{"formula": "In6WO12", "sg": "R-3", "xc": "r2SCAN+rVV10", "total magnetic moment per atom [μB per atom]": 0.0}
{"formula": "(10-13)-oriented HfZr3 surface", "sg": "P63/mmc", "xc": "r2SCAN meta-GGA", "work function Φ [eV]": 3.7}
{"formula": "gehlenite Ca2Al2SiO7", "xc": "r2SCAN meta-GGA", "atomic volume [Å³/atom]": 12, "experiment": "volume 12.57 Å³/atom (diffraction)"}
{"formula": "Ti4Zn2N", "sg": "Fd-3m", "xc": "r2SCAN meta-GGA", "modulus of rigidity [GPa]": 72, "Young modulus [GPa]": 186}
{"formula": "YNiSi3", "sg": "Cmmm", "xc": "r2SCAN meta-GGA", "D_calc [g/cm3]": 4.74, "energy relative to the most stable decomposition products [meV/atom]": -12, "atomization energy per atom [eV atom⁻¹]": 5.26, "D(EF) [per eV per atom]": 0.25}
{"formula": "Cd2ZnSe3", "sg": "Imm2", "xc": "derived from HSE06, and from the study of doping limits (r2SCAN, against HSE06's band edges)", "width of the Fermi-level window between the doping limits [eV]": 2.67}
{"formula": "Ta6Ga5", "sg": "P63/mmc", "xc": "r2SCAN meta-GGA", "elongation of the equilibrium morphology": 1, "flatness of the crystal's equilibrium form": 1.06, "fractional area of the dominant set of symmetry-equivalent faces on the Wulff polyhedron [%]": 45.2, "area-weighted mean surface energy from the Wulff construction [J/m^2]": 2.21, "formation energy at a particle size of 5 nm [eV atom⁻¹]": 0.032, "Wulff shape sphericity Ψ": 0.96}
{"formula": "Au8CrO4(AsO4)7", "sg": "C2", "xc": "r2SCAN meta-GGA", "D_calc [g/cm3]": 5.93, "energy relative to the most stable decomposition products [meV/atom]": 7, "atomization energy per atom [eV atom⁻¹]": 3.76}
{"formula": "Sc3Ru2ZnC", "sg": "P4/mmm", "xc": "r2SCAN meta-GGA", "total magnetic moment per atom [μB per atom]": 0.0}
{"formula": "ZrV2Al4", "sg": "I4/mmm", "xc": "r2SCAN meta-GGA", "elongation of the equilibrium morphology": 1, "flatness of the crystal's equilibrium form": 1.082, "fractional area of the dominant set of symmetry-equivalent faces on the Wulff polyhedron [%]": 36, "area-weighted mean surface energy from the Wulff construction [J/m^2]": 2.02, "formation energy at a particle size of 5 nm [eV atom⁻¹]": -0.219, "Wulff shape sphericity Ψ": 0.97}
{"formula": "Cs4MnF6", "sg": "R-3c", "xc": "r2SCAN+U", "modulus of rigidity [GPa]": 12, "Young modulus [GPa]": 32}
{"formula": "In2TeSe4", "sg": "I4/m", "case": "As substituting for Te (AsTe)", "xc": "the study of a defect (r2SCAN+rVV10, against HSE06's band edges)", "energy of formation of the defect with the Fermi energy at the gap centre, in the growth limit that favours it [eV]": 1.09}